Calculated properties

MACE-MPA-0 (machine-learned potential) gives cubic ScHfRuCo (110) in F-43m, cubic (4.4 Å film) a surface energy of 1.70 J/m2.
PBEsol gives monoclinic PtSeTe (010) in P21/m, monoclinic (5.9 Å film) a mean distance to the nearest neighbour of 2.504 Å, a distance between the film's outermost nuclei of 3.882 Å and a shortest distance between two atoms of 2.419 Å.
MACE-MPA-0 (machine-learned potential) gives the point defect Pd_{Si} in hexagonal BaSi2 in P6/mmm, hexagonal (1 in 24) a substitution energy of -1.89 eV.
LDA+U predicts that V16ON in Cmmm has a density of states within about 0.4 eV of the Fermi level of 0.999 states/eV per atom.
mTASK gives a (100) film of Tl2HSBr (about 12 Å thick (on the ordered crystal's own axes)) an electron affinity of 1.41 eV.
r2SCAN gives V substituting for Si in 2H-SiC in P63mc (1 in 18) a substitution energy of 2.16 eV.
r2SCAN gives orthorhombic YMoN3 in Cmcm, orthorhombic a lattice constant a of 3.435 Å, a lattice constant b of 13.10 Å and a lattice constant c of 6.018 Å.
optB86b-vdW predicts that K2HfH6 in P-62m has a mean electron effective mass of 1.43 m_e.
MACE-MPA-0 (machine-learned potential) gives the point defect Va_{Au}[0] (next to 6 Au, 3 In and 5 Sc) in trigonal Sc2Au3In in P-3m1, trigonal (36-atom cell, from the pure elements) a formation energy of 1.39 eV.
r2SCAN-L predicts that the point defect Mg_{V} in L12 VIr3 (25% Mg) has a density of states within about 0.4 eV of the Fermi level of 0.742 states/eV per atom.
HISS predicts that monoclinic Al3PAs2 in C2, monoclinic has a calculated band gap of 2.28 eV.
vdW-DF-cx gives orthorhombic LaPtAuAl5 (100) in Imm2, orthorhombic (8.3 Å film) a work function of 3.98 eV.
r2SCAN gives hexagonal AgF (10-10) in P63/mmc, hexagonal (5.3 Å film) (remark: doubtful: the cell's symmetry or starting geometry may have kept it from a lower structure) a mean distance to the nearest neighbour of 2.313 Å.
When ScVO4 (I41/amd) is measured, the optical gap is 3.49 eV (77 K, lowest band of the luminescence excitation spectrum). optPBE-vdW gives monoclinic ScVO4 in C2/c, monoclinic a calculated widest gap near the Fermi level of 2.296 eV and a calculated gap between filled and empty levels of 2.296 eV.
r2SCAN0 predicts that the point defect Sb_{Bi} in rhombohedral RbInBiH in R3m, rhombohedral (1 in 8) has a calculated widest gap near the Fermi level of 1.319 eV and a calculated gap between filled and empty levels of 1.319 eV.
optPBE-vdW predicts that orthorhombic PuSb2 (110) in Cmce, orthorhombic (8.6 Å film) has a net magnetic moment of 1.78 μB/atom.
HSE06 predicts that Cd4Zn3S5Te2 in R3m has a calculated widest gap near the Fermi level of 0.489 eV and a calculated gap between filled and empty levels of 0.489 eV.
HSE06 gives a (110) film of PdSn (about 10 Å thick, with Si for the outermost Sn) a density of states within about 0.2 eV of the Fermi level of 0.265 states/eV per atom.
HSE06 predicts that Y substituting for Ba in KBa4Bi3O in Fmmm (1 in 16) has a calculated widest gap near the Fermi level of 0.885 eV.
PBEsol gives the point defect Pb_{In} in tetragonal Ca2Zn2In in P4/mbm, tetragonal (1 in 6) a substitution energy of -0.06 eV.
PET-MAD-S 1.6 (machine-learned potential) predicts that a neutral P vacancy (site 2 of 3) in Ga8P5Sb3 in R3 (32-atom cell, from the pure elements) has a formation energy of 1.71 eV.
TASK predicts that the point defect Nb_{Zr} (next to 6 S) in triclinic Zr2Sn3S7Se3 in P1, triclinic (1 in 4) has a net spin moment of the cell of 1 μB and a largest spin moment on one atom of 0.624 μB.
optB88-vdW predicts that cubic TiNb2Mo (110) in Fm-3m, cubic (4.5 Å film) has a work function of 4.49 eV.
Measurements on Tl2Te3 (C2/c) find a band gap of 0.7 eV (single crystal, conductivity and Hall effect). r2SCAN predicts that monoclinic Tl2Te3 in C2/c, monoclinic has a calculated band gap of 0.86 eV.